Simulation summary

Q: What does vdW-DF2 give for CoNiAl2 in P21?
A: The calculated band gap is 0.00 eV.

Q: What does LAK give for a (11-20)-oriented surface of ordered AlAs0.5Sb0.5 in #160 (film thickness 4.2 Å) (remark: doubtful: it includes the strain energy of another functional's geometry)?
A: The surface energy is 0.56 J/m2.

Q: What does GGA-PBE give for a vanadium-on-W substitution in a sheet of Se2W (1 out of 12)?
A: The calculated widest gap near the Fermi level is 1.543 eV and the calculated gap between filled and empty levels is 0.000 eV.

Q: What does GGA-PBEsol give for a neutral Mg vacancy (4-fold site) in Mg2AsI in P3m1 (under -0.75% of biaxial strain in the (0001) plane (on the ordered crystal's own axes), 36-atom cell, from the pure elements)?
A: The formation energy is 1.61 eV.

Q: What does MACE-MPA-0 (machine-learned potential) give for matlockite-type ClLaO?
A: The volume is 19.6 Å³/atom.
When ClLaO (P4/nmm) is measured, the volume is 19.46 Å³/atom (diffraction).

Q: What does HSE give for MgPbHfTiO6 in R3m?
A: The calculated band gap is 4.14 eV.

Task: estimate the GGA-PBE result for a neutral In vacancy in CuAu-I ordered InGaAs2 in P-4m2 (32-atom cell, from the pure elements) (remark: doubtful: it includes the strain energy of another functional's geometry).
Answer: formation energy 2.47 eV

Q: What does GGA-PBEsol give for AlGa3Ge4Sr4 in #187?
A: The volume is 24.3 Å³/atom.